Simulation summary

Pb₂Sn₃HgTe₆ in P-1, neutral Te-site vacancy (VTe) (next to 2 Hg, 1 Pb and 3 Sn), 36 atoms/cell by DFT (PBEsol) => density of states within about 0.4 eV of the Fermi level 0.308 states/eV per atom
Hf2Ni3Cu4 in C2/m by r2SCAN+rVV10 => density of states within about 0.2 eV of the Fermi level 0.419 states/eV per atom
Ag₄Cu₅ in P3m1, Mg at the Ag position (MgAg) (site 2 of 4), Mg doping level: 25% by N12-SX => density of states within about 0.4 eV of the Fermi level 0.239 states/eV per atom
AuCu₂Zn in Pmmm, (110) facet, 8.7 Å thick by r2SCAN+SOC => density of states within about 0.2 eV of the Fermi level 0.312 states/eV per atom
HfAuN in R-3m, (11-20) surface, 10.5 Å film by hybrid DFT (HSE06) => calculated smallest direct gap 0.608 eV
ScZrInGa in P4mm by DFT (r2SCAN) => lattice constant a 3.099 Å, lattice constant c 8.460 Å, density 6.556 g/cm³, mean distance to the nearest neighbour 2.963 Å, shortest distance between two atoms 2.906 Å
Y2TaNb3Ge4 in C222 by DFT (PBEsol) (remark: doubtful: it relaxed to a cell whose proportions differ from the given one's by over 8%) => volume 19 Å³ per atom
Sb4S3Se3 in P21/m, neutral Sb vacancy (next to 3 S and 3 Se), 40-atom cell by DFT-LDA => calculated widest gap near the Fermi level 0.626 eV, calculated gap between filled and empty levels 0.000 eV; vs experimental value: Sb4S3Se3 (alloy, Pnma): band gap = 1.33 eV (nanostructure, optical absorption)